Rb2P3 (Fmmm): theory against experiment

Volume. Calculations give 33.13 Å³/atom with PBE, 33.51 Å³/atom with PET-OMat-S (machine-learned potential), 31.97 Å³/atom with LAK, 32.16 Å³/atom with r²SCAN and 31.17 Å³/atom with r2SCAN+rVV10. Measurements give 31.77 Å³/atom (diffraction).